We ran PET-OMAD-S (machine-learned potential) on GaInAsSb (R3m, #160) and found that its elastic modulus C<sub>44</sub> is 21.40 GPa, its ν<sub>VRH</sub> is 0.287, its hardness (Vickers, empirical estimate) is 3.796 GPa, its aggregate compressional wave velocity V<sub>P</sub> is 3.882 km/s, its aggregate shear-wave velocity V<sub>S</sub> is 2.123 km/s and its Debye temperature from elastic constants is 231.1 K.
When Ti6CN5 (P-3m1) is calculated with PET-MAD-S 1.6 (machine-learned potential), the elastic modulus C<sub>44</sub> is 188.3 GPa, the ν<sub>VRH</sub> is 0.238, the aggregate compressional wave velocity V<sub>P</sub> is 9.383 km/s, the aggregate shear-wave velocity V<sub>S</sub> is 5.501 km/s and the Debye temperature from elastic constants is 852.4 K.
We ran PET-OMat-S (machine-learned potential) on Zn<sub>2</sub>Cd<sub>4</sub>S<sub>3</sub>Se<sub>3</sub> (P3m1, #156) and found that its elastic modulus C<sub>44</sub> is 16.29 GPa, its ν<sub>VRH</sub> is 0.338, its aggregate compressional wave velocity V<sub>P</sub> is 3.942 km/s, its aggregate shear-wave velocity V<sub>S</sub> is 1.951 km/s and its Debye temperature from elastic constants is 220.3 K.
We ran PBEsol on Au and found that its elastic modulus C<sub>44</sub> is 35.41 GPa, its ν<sub>VRH</sub> is 0.435, its aggregate compressional wave velocity V<sub>P</sub> is 3.284 km/s, its aggregate shear-wave velocity V<sub>S</sub> is 1.116 km/s and its Debye temperature from elastic constants is 147.0 K. When it is measured, the C44 is 42 GPa (cubic, single crystal, 296.5 K), the Poisson's ratio is 0.44 (annealed), the longitudinal speed of sound is 3.2 km/s, the transverse speed of sound is 1.2 km/s (polycrystal, 295 K) and the Debye temperature is 162 K (calorimetric, limit T to 0 K).
We ran PBE on L12 SnPt<sub>3</sub> (Pm-3m, #221) and found that its elastic modulus C<sub>44</sub> is 67.67 GPa, its ν<sub>VRH</sub> is 0.363, its aggregate compressional wave velocity V<sub>P</sub> is 3.997 km/s, its aggregate shear-wave velocity V<sub>S</sub> is 1.851 km/s and its Debye temperature from elastic constants is 242.7 K.
When PbSi4Ge5 (R3m) is calculated with PET-OMat-S (machine-learned potential), the elastic modulus C<sub>44</sub> is 30.51 GPa, the ν<sub>VRH</sub> is 0.268, the aggregate compressional wave velocity V<sub>P</sub> is 4.663 km/s, the aggregate shear-wave velocity V<sub>S</sub> is 2.627 km/s and the Debye temperature from elastic constants is 302.2 K.
We ran PBEsol on ordered Sc<sub>0.5</sub>Ga<sub>0.5</sub>N (P4/mmm, #123) (in the unit cell of ScInN<sub>2</sub>) and found that its elastic modulus C<sub>44</sub> is 128.8 GPa.
When SnCoCuBi (P3m1, #156) is calculated with PET-OMat-S (machine-learned potential), the elastic modulus C<sub>44</sub> is 45.43 GPa, the ν<sub>VRH</sub> is 0.312, the aggregate compressional wave velocity V<sub>P</sub> is 3.623 km/s, the aggregate shear-wave velocity V<sub>S</sub> is 1.894 km/s and the Debye temperature from elastic constants is 235.6 K.